First-principles data

At the r²SCAN level, HfNb2VO8 (space group Cmmm) (+1.6% uniaxial strain along [001], other dimensions held) shows a magnetic moment per atom of 0.25 μB per atom.
At the SevenNet-0 (machine-learned potential) level, tetragonal Li₂FeNiO₄ (space group No. 119) ((110) plane strained biaxially by -1.6%) shows an average volume per atom of 8.8 Å³/atom.
At the PBE level, trigonal ScGe₂SbS₅ (space group No. 156) (remark: doubtful) shows an electron effective mass m* of 0.77 mₑ.
At the SevenNet-0 (machine-learned potential) level, ThHf2O6 (space group P-31m) shows a Debye temperature (elastic) of 367.6 K.
According to PBEsol, rhombohedral CrTiCN (space group No. 160) ((0001) plane strained biaxially by +2%) (remark: not the ground state) has an average volume per atom of 9.2 Å³/atom.
According to PBE, orthorhombic Ni₈As₆BiSb (space group No. 42) (-1.5% uniaxial strain parallel to [001]) has an a-axis length of 7.518 Å, a b-axis lattice constant of 10.29 Å, a lattice parameter c of 12.89 Å, a crystallographic density D_x of 8.332 g/cc, a ⟨d_NN⟩ of 2.449 Å and a shortest Sb–X distance (X in the first shell) of 2.541 Å.
At the MACE-MPA-0 (machine-learned potential) level, SnSi2GeS8 (space group P2) (remark: doubtful: it relaxed to a cell whose proportions differ from the given one's by over 8%) shows an average volume per atom of 37.0 Å³/atom.
At the PBE level, cubic Mn₃AlC (space group No. 221) (spin-paired calculation) shows an average volume per atom of 10.8 Å³/atom.
According to PBE, GeO2 (space group C2/c) (-0.8% biaxial strain in the (001) plane) has a maximum first-shell bond length around germanium of 1.770 Å and an out-of-plane strain ε_⊥ for the (001) orientation of 0.352 %.
According to PBEsol, monoclinic RuIrO₄ (space group No. 14) has an average volume per atom of 9.5 Å³/atom.
According to PBE, monoclinic Na₂NiTiO₄ (space group No. 10) ((100) plane strained biaxially by +1.5%) has an a-axis length of 5.196 Å, a b-axis lattice constant of 3.087 Å, a lattice parameter c of 5.762 Å, a crystallographic density D_x of 4.113 g/cc, a ⟨d_NN⟩ of 2.106 Å and a shortest Ti–X distance (X in the first shell) of 1.966 Å. Experiment gives unstrained Na2NiTiO4 (NaFeO2 type, R-3m) a density of 4.29 g/cm³ (X-ray density).
According to PBEsol, hexagonal LiCl (space group No. 186) (applied [0001]–[112̄0] shear of +3%) has a calculated lowest direct band-gap energy E_dir of 5.829 eV. When unstrained LiCl (Fm-3m) is measured, the band gap is 9.4 eV.
At the PBE level, monoclinic KFeSe₂ (space group No. 15) (+3% (001) biaxial strain, out-of-plane dimension fixed) (remark: not the ground state) shows a magnetic moment per atom of 0.74 μB per atom.
At the HSE06 level, R-phase BiFeO₃ (P = 8 GPa) shows a calculated band gap of 3.26 eV.
At the PET-MAD-S 1.6 (machine-learned potential) level, orthorhombic Li₂AgSb (space group No. 63) (+2.4% (001) biaxial strain, out-of-plane dimension fixed) shows a lowest zone-center optical phonon frequency (negative if imaginary) of 42.40 cm-1.
At the PET-OMat-S (machine-learned potential) level, MnCoB2 (space group Pmn21) shows a G_H of 149.0 GPa and a Young's modulus (Voigt–Reuss–Hill average) of 378.5 GPa.